First-principles data

According to EAM (force field), hexagonal MgAg₃ (P6₃/mmc) has a volume of 18.3 Å³/atom. In experiments on MgAg3 (Pm-3m), the volume is 17.34 Å³/atom (diffraction).
According to PET-OMat-S (machine-learned potential), TiCoPtGa (I-4m2) has a volume of 13.9 Å³/atom.
At the r2SCAN meta-GGA level, rhombohedral Ba₂Pd₆SiAs (R3̄m) shows a volume of 21.3 Å³/atom.
According to DFT (PBEsol), Ru2CoAl2 (I4/mmm) has a volume of 13.1 Å³/atom.
At the DFT (PBEsol) level, PdSiGe2P2 (P1) shows a volume of 17.9 Å³/atom.
At the MACE-MPA-0 (machine-learned potential) level, Eu2IrPt3 (R-3m) shows a volume of 19.4 Å³/atom.
At the r2SCAN+rVV10 level, LaCoNiGa5 (Imm2) shows a volume of 16.6 Å³/atom.
According to DFT (PBEsol), orthorhombic Cu₂SiTe₃ (Imm2) has a volume of 25.4 Å³/atom.
At the SevenNet-0 (machine-learned potential) level, tetragonal Li₃Hg₂In₃S₈ (P4̄) shows a volume of 24.3 Å³/atom.
According to r2SCAN meta-GGA, orthorhombic NbZrTi₂As₂ (Cmcm) has a volume of 17.0 Å³/atom.
At the DFT (PBEsol) level, tetragonal CsRbBa₂AsSb (P4mm) shows a volume of 46.4 Å³/atom.
At the DFT (PBEsol) level, tetragonal K₂MgGeS₄ (I4̄2m) shows a volume of 23.1 Å³/atom.
At the DFT (PBEsol) level, La4ZrSc3Bi2Sb2 (C2) shows a volume of 28.1 Å³/atom.
At the PET-OMat-S (machine-learned potential) level, rhombohedral CoCu (R3̄m) shows a volume of 11.3 Å³/atom.
At the PET-MAD-S 1.6 (machine-learned potential) level, rhombohedral Ca₃WO₆ (R3̄) shows a volume of 13.9 Å³/atom. Experimentally, Ca3WO6 (P21/c) has a volume of 12.91 Å³/atom (diffraction).
At the DFT (PBEsol) level, orthorhombic Sc₂GaAl₂N₅ (F222) (remark: doubtful: it relaxed to a cell whose proportions differ from the given one's by over 8%) shows a volume of 12.1 Å³/atom.
According to r2SCAN+rVV10, WMoSn (I4/mmm) has a volume of 18.5 Å³/atom.
According to PET-OMat-S (machine-learned potential), hexagonal Mg₂MnNi₃ (P6₃/mmc) has a volume of 13.6 Å³/atom.
According to HSE06 hybrid DFT, tetragonal Cd₂ZnSeTe₂ (I4̄m2) has a volume of 31.0 Å³/atom.
According to r2SCAN+rVV10, tetragonal Sc₅Ru₄In (P4/mmm) has a volume of 17.3 Å³/atom.
At the r2SCAN meta-GGA level, monoclinic Ag₂CuAl (C2/m) shows a volume of 15.2 Å³/atom.
At the PET-MAD-S 1.6 (machine-learned potential) level, monoclinic PbCd₂ZnSe₄ (Cm) shows a volume of 28.8 Å³/atom.
According to DFT (PBEsol), Mn2ZnC (R3m) has a volume of 10.6 Å³/atom.
According to r2SCAN meta-GGA, tetragonal CdSn₃Te₄ (P4/mmm) has a volume of 31.2 Å³/atom.
According to r2SCAN meta-GGA, monoclinic Sr₂AsPF₂ (Pm) has a volume of 20.0 Å³/atom.
At the MACE-MPA-0+D3(BJ) (machine-learned potential) level, tetragonal CaZn₃Ta₄N₄O₈ (P4̄2m) shows a volume of 11.7 Å³/atom.
At the DFT (PBEsol) level, monoclinic BaPdO₃ (C2/m) shows a volume of 14.6 Å³/atom.
According to r2SCAN+rVV10, tetragonal CaMgTe₂Mo₂O₁₂ (P4̄) has a volume of 13.5 Å³/atom.
According to PBEsol+D3, tetragonal Cs₂InBr₅ (P4/mmm) has a volume of 38.8 Å³/atom.
At the r2SCAN meta-GGA level, tetragonal Cd₄MnS₄Se (I4̄) shows a volume of 25.2 Å³/atom.
According to SevenNet-l3i5 (machine-learned potential), triclinic Ta₂HfVC₃ (P1) has a volume of 12.4 Å³/atom.
At the HSE06 hybrid DFT level, monoclinic AlNbO₄ (P2/c) shows a volume of 10.0 Å³/atom.